* Pb16Ti7SiO32 in Cm, #8: r2SCANh calculated E_gap 3.6 eV
* ilmenite NaBiO3 in R-3, #148: DD-RSH-CAM with spin-orbit coupling calculated E_gap 3.9 eV [expt.: band gap 2.6 eV]
* Ti3SnO8 in P2: DD-RSH-CAM with spin-orbit coupling calculated E_gap 4.9 eV
* inverse perovskite Ba3SiO: hybrid DFT (HSE06) calculated E_gap 0.7 eV [expt.: band gap 0.62 eV (orthorhombic inverse perovskite, ceramic, 300 K, diffuse reflectance)]
* InGeSe3 in P-31m, #162: hybrid DFT (HSE06) calculated E_gap 1.5 eV
* Ba2Y2O5 in C2/m, #12: DD-RSH-CAM with spin-orbit coupling calculated E_gap 5.7 eV
* orthorhombic ZnSiN2 in Pna21: an optimally tuned hybrid with spin-orbit coupling calculated E_gap 5.4 eV
* Sr16BiSc15O40 in Cm, #8, start: r²SCAN: GW (G₀W₀@r2SCAN) calculated E_gap 5.0 eV